Calculated properties

r2SCAN+rVV10 run on monoclinic K2MnPdI6 (P21/c) finished: maximum local magnetic moment = 4.43 μ_B, saturation magnetisation μ_0M_s = 0.00 T, E(lowest non-FM order) − E(FM) = -12 meV per magnetic atom
DFT-PBE run on Fe3Si (Fm-3m) finished: maximum local magnetic moment = 2.53 μ_B, saturation magnetisation μ_0M_s = 1.33 T, magnitude of the spin polarisation P at the Fermi energy = 20 %, E(lowest non-FM order) − E(FM) = 51 meV per magnetic atom [experimental value: ordered moment = 2.23 μB (DO3, for Fe, D site, 8 nearest Fe neighbours, neutron diffraction), saturation magnetisation = 1.24 T]
r2SCAN+U run on cubic Cs2MnVI6 (Fm-3m) finished: maximum local magnetic moment = 4.62 μ_B, saturation magnetisation μ_0M_s = 0.24 T, E(lowest non-FM order) − E(FM) = 8 meV per magnetic atom
r2SCAN+U run on tetragonal FeF5 (I4/m) finished: maximum local magnetic moment = 2.75 μ_B, saturation magnetisation μ_0M_s = 0.55 T, magnitude of the spin polarisation P at the Fermi energy = 90 %, E(lowest non-FM order) − E(FM) = 5 meV per magnetic atom
r2SCAN+U run on Li4MgCo3O8 (R-3m) finished: maximum local magnetic moment = 0.95 μ_B, saturation magnetisation μ_0M_s = 0.00 T, E(lowest non-FM order) − E(FM) = -1 meV per magnetic atom
r2SCAN+U run on CoSiO3 (C2/c) finished: maximum local magnetic moment = 2.64 μ_B, saturation magnetisation μ_0M_s = 0.00 T, E(lowest non-FM order) − E(FM) = -1 meV per magnetic atom
r2SCAN+rVV10 run on tetragonal Na2ReBr6 (P42/mnm) finished: maximum local magnetic moment = 1.96 μ_B, saturation magnetisation μ_0M_s = 0.00 T, E(lowest non-FM order) − E(FM) = -9 meV per magnetic atom
DFT-r2SCAN run on Mn2FeSbO6 (R3) finished: maximum local magnetic moment = 4.07 μ_B, saturation magnetisation μ_0M_s = 0.52 T, E(lowest non-FM order) − E(FM) = -175 meV per magnetic atom [experimental value: Mn2FeSbO6 (ilmenite-type, Fe/Sb disordered, R-3): saturation moment per atom = 0.435 μB (ceramic, 10 K, SQUID magnetometry)]
DFT-PBE run on Mo2FeB (Cmcm) finished: maximum local magnetic moment = 0.65 μ_B, saturation magnetisation μ_0M_s = 0.00 T, magnitude of the spin polarisation P at the Fermi energy = 0.0 %, E(lowest non-FM order) − E(FM) = -3 meV per magnetic atom
DFT-r2SCAN run on cubic Eu3InO (Pm-3m) finished: maximum local magnetic moment = 6.67 μ_B, saturation magnetisation μ_0M_s = 0.00 T, magnitude of the spin polarisation P at the Fermi energy = 0.0 %, E(lowest non-FM order) − E(FM) = -1 meV per magnetic atom
r2SCAN+U+rVV10 run on orthorhombic K2MnTiBr6 (Pmc21) (remark: the magnetic order is undecided) finished: maximum local magnetic moment = 4.53 μ_B
DFT-r2SCAN run on monoclinic V6O13 (C2/m) finished: maximum local magnetic moment = 0.75 μ_B, saturation magnetisation μ_0M_s = 0.22 T, magnitude of the spin polarisation P at the Fermi energy = 100 %
r2SCAN+rVV10 run on monoclinic Cs3CoO3F (P21/m) finished: maximum local magnetic moment = 2.73 μ_B, saturation magnetisation μ_0M_s = 0.00 T, E(lowest non-FM order) − E(FM) = -374 meV per magnetic atom
DFT-r2SCAN run on hexagonal CaCo2Zn3 (P6/mmm) finished: maximum local magnetic moment = 1.59 μ_B, saturation magnetisation μ_0M_s = 0.00 T, magnitude of the spin polarisation P at the Fermi energy = 0.0 %, E(lowest non-FM order) − E(FM) = -17 meV per magnetic atom
r2SCAN+U run on monoclinic CoB2O4 (C2/c) finished: maximum local magnetic moment = 2.62 μ_B, saturation magnetisation μ_0M_s = 0.00 T, E(lowest non-FM order) − E(FM) = -5 meV per magnetic atom
r2SCAN+U run on monoclinic Lu2NiHfO6 (P21/c) finished: maximum local magnetic moment = 1.70 μ_B, saturation magnetisation μ_0M_s = 0.00 T, E(lowest non-FM order) − E(FM) = -2.4 meV per magnetic atom
DFT-r2SCAN run on monoclinic LiVO2 (Cm) finished: maximum local magnetic moment = 1.37 μ_B, saturation magnetisation μ_0M_s = 0.00 T, E(lowest non-FM order) − E(FM) = -102 meV per magnetic atom
DFT-r2SCAN run on rhombohedral Gd7Pt6Bi7 (R3) finished: maximum local magnetic moment = 7.06 μ_B, saturation magnetisation μ_0M_s = 0.15 T, magnitude of the spin polarisation P at the Fermi energy = 15 %, E(lowest non-FM order) − E(FM) = -7 meV per magnetic atom
r2SCAN+U run on orthorhombic Ca2CoMnO5 (Pnma) finished: maximum local magnetic moment = 3.28 μ_B, saturation magnetisation μ_0M_s = 0.00 T, magnitude of the spin polarisation P at the Fermi energy = 100 %, E(lowest non-FM order) − E(FM) = -111.3 meV per magnetic atom
r2SCAN+U run on rhombohedral LiMgFeF6 (R3) finished: maximum local magnetic moment = 4.08 μ_B, saturation magnetisation μ_0M_s = 0.00 T, E(lowest non-FM order) − E(FM) = -0.6 meV per magnetic atom
DFT-r2SCAN run on Ba2TiMoO6 (P4/mmm) finished: maximum local magnetic moment = 0.93 μ_B, saturation magnetisation μ_0M_s = 0.00 T, magnitude of the spin polarisation P at the Fermi energy = 0.0 %, E(lowest non-FM order) − E(FM) = -40 meV per magnetic atom
r2SCAN+U run on Cs2CoVF6 (Pmma) finished: maximum local magnetic moment = 2.63 μ_B, saturation magnetisation μ_0M_s = 0.00 T, E(lowest non-FM order) − E(FM) = -76 meV per magnetic atom
r2SCAN+U run on monoclinic Y2CoMnO6 (P21/c) finished: maximum local magnetic moment = 2.73 μ_B, saturation magnetisation μ_0M_s = 0.64 T, E(lowest non-FM order) − E(FM) = 4 meV per magnetic atom
r2SCAN+U run on tetragonal Ni2(PO4)F (I41/amd) finished: maximum local magnetic moment = 1.73 μ_B, saturation magnetisation μ_0M_s = 0.00 T, E(lowest non-FM order) − E(FM) = -10.1 meV per magnetic atom
r2SCAN+rVV10 run on rhombohedral ZrIBr (R-3) finished: maximum local magnetic moment = 0.24 μ_B, saturation magnetisation μ_0M_s = 0.00 T, E(lowest non-FM order) − E(FM) = -7 meV per magnetic atom
r2SCAN+U run on monoclinic Cs3Co2O5 (C2/m) (remark: the magnetic order is undecided) finished: maximum local magnetic moment = 2.86 μ_B, saturation magnetisation μ_0M_s = 0.06 T, E(lowest non-FM order) − E(FM) = -232 meV per magnetic atom
DFT-r2SCAN run on TiMn2Pt3Sb3 (C222) finished: maximum local magnetic moment = 4.26 μ_B, saturation magnetisation μ_0M_s = 0.58 T, magnitude of the spin polarisation P at the Fermi energy = 100 %, E(lowest non-FM order) − E(FM) = 24 meV per magnetic atom
r2SCAN+U run on cubic MnO (Pa-3) finished: maximum local magnetic moment = 3.95 μ_B, saturation magnetisation μ_0M_s = 0.00 T, E(lowest non-FM order) − E(FM) = -199.4 meV per magnetic atom [experimental value: MnO (Fm-3m): ordered moment = 5 μB (for Mn, neutron diffraction)]
DFT-PBE run on tetragonal Ti2NbSn (P42/mmc) finished: maximum local magnetic moment = 0.14 μ_B, saturation magnetisation μ_0M_s = 0.08 T, magnitude of the spin polarisation P at the Fermi energy = 6 %, E(lowest non-FM order) − E(FM) = 2 meV per magnetic atom
DFT-PBE run on rhombohedral CoRuF6 (R-3) finished: maximum local magnetic moment = 2.61 μ_B, saturation magnetisation μ_0M_s = 0.54 T, magnitude of the spin polarisation P at the Fermi energy = 100 %, E(lowest non-FM order) − E(FM) = 12 meV per magnetic atom
DFT-r2SCAN run on rhombohedral Ni3TlSnS2 (R-3m) (remark: the magnetic order is undecided) finished: maximum local magnetic moment = 0.27 μ_B, saturation magnetisation μ_0M_s = 0.09 T, magnitude of the spin polarisation P at the Fermi energy = 17 %, E(lowest non-FM order) − E(FM) = 3 meV per magnetic atom
r2SCAN+rVV10 run on tetragonal Cs2NbBr6 (I4/mmm) finished: maximum local magnetic moment = 0.68 μ_B, saturation magnetisation μ_0M_s = 0.00 T, E(lowest non-FM order) − E(FM) = -4 meV per magnetic atom